At the DFT-PBE level, Ru3Ni5Ge2Si2 [P3m1, #156] shows a density of states within about 0.4 eV of the Fermi energy of 0.627 states/eV per atom. According to DFT (LDA), Mo3ReS4Se4 [P3m1, #156] ((0001) plane strained biaxially by +1%) (remark: doubtful) has a density of states within about 0.4 eV of the Fermi energy of 0.280 states/eV per atom. According to DFT (LDA), the Mg-Ag-In compound Mg2Ag3In3 [P-6m2, #187] (under biaxial strain of +2.4% in the (0001) plane, other dimensions fixed) has a computed electronic band gap of 0.0 eV. At the DFT (LDA) level, the tin zinc selenide Sn4ZnSe5 [I4/mmm, #139] (at 2 gigapascals) shows an average volume per atom of 24 Å³/atom. At the SevenNet-l3i5 (machine-learned potential) level, ordered Zr0.5Ti0.5O2 [P21, #4] shows an average volume per atom of 11 Å³/atom. According to rVV10, ScPbAsI2 [P-6m2, #187] has a heat of formation of -0.6 eV atom⁻¹. At the DFT-PBE level, the Mn-Fe-Co-Ni compound MnFe2CoNi2 [P2/m, #10] (ε_[010] = +1.6%, uniaxial) shows a longest Co bond length in the first coordination shell of 2.923 angstrom and a mean transverse normal strain of -0.600 %. At the AM05 level, PdCoNi2 [F-43m] shows a heat of formation of 0.2 eV atom⁻¹. When unstrained Nb3Pt (Pm-3n) is measured, the density is 11.5 g/cm³. According to DFT-r2SCAN, A15 Nb3Pt [Pm-3n, #223] ((001) plane strained biaxially by -1%) has a ρ of 11.56 g/cm³, an average nearest-neighbor distance of 2.642 angstrom, a min. Pt–1NN distance of 2.861 angstrom, a longest Pt bond length in the first coordination shell of 2.896 angstrom and a lattice strain Δd/d0 of the (001) planes of 0.608 %. According to DFT (LDA), lithium thioantimonate (Li3SbS4) [I-43m, #217] has a computed electronic band gap of 1.7 eV. At the DFT-PBE level, the Mn-Fe-Co compound MnFe6Co [P4/mmm, #123] ((001) plane strained biaxially by -1%) shows a lattice strain Δd/d0 of the (001) planes of 1.143 %. According to r2SCAN+D4, bismuth monoselenide (BiSe) [P63mc, #186] (remark: doubtful) has a mean Fermi velocity ⟨vF⟩ of 4.484 10⁵ m/s. At the DFT-PBE level, the strontium manganese arsenide Sr2Mn6As5 [I4/mmm, #139] shows an average volume per atom of 20 Å³/atom. According to DFT-PBEsol, ordered Ge0.9375Si0.0625 [Pm, #6] (ε_[010] = -3%, uniaxial) has a computed electronic band gap of 0.0 eV. According to SevenNet-0+D3(BJ) (machine-learned potential), WMoS3Se [Cm, #8] has an average volume per atom of 18 Å³/atom. According to DFT-HSE06, ordered Sn0.75Si0.25 [P63mc, #186] has a computed electronic band gap of 0.0 eV. At the DFT (LDA) level, a two-dimensional crystal of HfPtS2Se2 (+0.8% in-plane biaxial strain) (remark: doubtful) shows a conduction band minimum below the vacuum level of 5.4 eV. At the DFT-PBE level, a two-dimensional crystal of tantalum(IV) sulfide (TaS2) shows a workfunction of 6.0 eV. In the lab, NbN (Fm-3m) shows a shear modulus of 165 GPa (Voigt average of elastic constants measured by neutron scattering), a Young's modulus of 360 GPa (cubic, 298 K), a C11 of 608 GPa (295 K, neutron scattering) and a C12 of 134 GPa (295 K, neutron scattering). According to DFT (LDA), δ-niobium mononitride has a density of states within about 0.2 eV of the Fermi energy of 0.442 states/eV per atom, a mean Fermi velocity ⟨vF⟩ of 8.756 10⁵ m/s, a polycrystalline shear modulus in the Voigt-Reuss-Hill approximation of 148.6 GPa, an E_Hill of 389.8 GPa, a c11 of 751.4 GPa and a c12 of 140.4 GPa. According to PBE+U, AgNiPO4 [Pnma, #62] has a largest atomic spin magnetic moment of 1.830 Bohr magnetons. According to DFT (LDA), Ge2InGaTe5 [P3m1, #156] has a D(EF) of 0.410 states/eV per atom. According to PET-OMat-S+D3(BJ) (machine-learned potential), CsRb3H4 [Pm-3m] (-0.75% uniaxial strain along [110]) has an average volume per atom of 28 Å³/atom. At the GW (G0W0 from PBE) level, ZrSnS3Se [P3m1, #156] (at 6 gigapascals) shows a computed electronic band gap of 0.7 eV. At the PBE+D3(BJ) level, ordered P2S1.5Se1.5 [Cm, #8] shows an average volume per atom of 20 Å³/atom.